According to DFT (PBEsol), Mg₂STe [I4̄2d] has a bulk modulus B of 46 GPa. At the HSE06 hybrid DFT level, ZnNbVO6 [Cm] (-2% uniaxial strain along [100]) shows a theoretical Eg (direct) of 4.057 eV, a ΔE vs. the undeformed cell of 2.011 meV per atom and a uniaxial stress σ (positive in tension) of -2.492 GPa. At the evGW0@r²SCAN level, strontium chloride [P3̄m1] shows a theoretical Eg (direct) of 8.409 eV. When SrCl2 (Fm-3m) is measured, the band gap is 7.5 eV (Cl K and L2). According to DFT (PBEsol), bismuth antimonate [Cmmm] has an arithmetic mean of the Voigt and Reuss shear moduli of 59.92 GPa, a VRH Young's modulus of 159.2 GPa, a Poisson's ratio from the Hill-averaged bulk and shear moduli of 0.329, a polycrystalline longitudinal sound velocity of 5.542 km s⁻¹ and a transverse acoustic velocity vT in polycrystalline form of 2.801 km s⁻¹. According to r2SCAN meta-GGA, K₂CdGeO₄ [I4̄] has an average volume per atom of 17 A^3/atom. According to DFT (PBEsol), Sc2S3 [Fddd] (+1.2% biaxial strain in the (001) plane) has an average volume per atom of 21 A^3/atom. At the r2SCAN meta-GGA level, CaAgBi2 [P4/nmm] (remark: without LO-TO splitting) shows a highest optical phonon frequency at Γ of 156 cm⁻¹. At the PET-OMat-S+D3(BJ) (machine-learned potential) level, HgZn₆S₇ [R3m] shows an elastic stiffness c44 of 26.46 GPa, a Poisson's ratio from the Hill-averaged bulk and shear moduli of 0.317, a polycrystalline longitudinal sound velocity of 4.844 km s⁻¹, a transverse acoustic velocity vT in polycrystalline form of 2.509 km s⁻¹ and a θD^el of 306.7 K. According to r²SCAN0, silver pyrosilicate [P2/c] (-1.5% [010] uniaxial strain) has a threshold energy for strong absorption (10 per micrometer) of 3.706 eV, a reflectivity R(λ = 589 nm) of 12.69 %, a real refractive index (589 nm) of 2.107, an extinction coefficient k at 589 nm of 0.000, a real refractive index (193 nm) of 2.116 and an extinction coefficient k at 193 nm of 0.713. At the CAM-B3LYP level, Cd₃Mg₃S₂Se₄ [P3m1] (-2% [112̄0] uniaxial strain) shows a theoretical band gap of 4.8 eV. At the HSE06 hybrid DFT level, lanthanum chromate(V) [I4₁/a] (spin-polarized, FM) shows a magnetic moment of 0.2 μB/atom. At the DFT (PBEsol) level, Ru₄CoAu₄ [I4/mmm] ((100) biaxial strain, ε = -2.4%) shows a magnetic moment of 0.3 μB/atom.